Within DFT-r2SCAN, sulvanite-type copper tantalum sulfide (space group P4̄3m, no. 215) is found to have a magnetic moment of 0.00 μB/atom. MnF3 (space group C2/c) was studied in r2SCAN+U, where its bulk modulus B_0 equals 26 GPa. Hf₂Zr₃Ir₃N (space group P4/mmm, no. 123) was studied in DFT-r2SCAN, where its mean atomic volume equals 17.0 Å3/atom. Within DFT-r2SCAN, Dy2Sc3S6 (space group C2/m) is found to have a current spin polarization P (majority minus minority) of 0.0 %. ThIr3Al2 (space group P6/mmm) was studied in DFT-PBE, where its mean atomic volume equals 17.5 Å3/atom. Within r2SCAN, averaged at 300 K, Tl₂FeIF₄ (space group P2₁/c, no. 14) is found to have an average effective mass of holes of 0.60 m_e. Within DFT-r2SCAN, Ba6Hf5TiO18 (space group P-3m1) is found to have a mean atomic volume of 14.2 Å3/atom. Within DFT-r2SCAN, Cu₇Sn (space group Fm3̄m, no. 225) is found to have a ρ of 9.16 g/cm³, a signed distance to the hull of all other phases (positive above) of 59 meV atom⁻¹, a crystal binding energy relative to isolated atoms of 3.76 eV per atom and a DOS at the Fermi level of 0.24 per eV per atom. Within r2SCAN+rVV10, CsPd₅BiS₂ (space group Amm2, no. 38) is found to have a ρ of 8.14 g/cm³, a signed distance to the hull of all other phases (positive above) of 76 meV atom⁻¹, a crystal binding energy relative to isolated atoms of 4.02 eV per atom and a DOS at the Fermi level of 0.36 per eV per atom. Within rev-vdW-DF2, Mg₂P₂Se₆ (space group R3̄, no. 148) is found to have a mean atomic volume of 23.9 Å3/atom. Experimentally, it has a volume of 23.91 Å³/atom (diffraction). Sc₄N₂S₃ (space group C2/m, no. 12) was studied in r2SCAN+rVV10, where its ρ equals 3.25 g/cm³, its signed distance to the hull of all other phases (positive above) equals 51 meV atom⁻¹ and its crystal binding energy relative to isolated atoms equals 6.15 eV per atom. Within DFT-r2SCAN, KAsSe2 (space group Ama2) is found to have a ρ of 3.23 g/cm³, a signed distance to the hull of all other phases (positive above) of 24 meV atom⁻¹ and a crystal binding energy relative to isolated atoms of 2.90 eV per atom.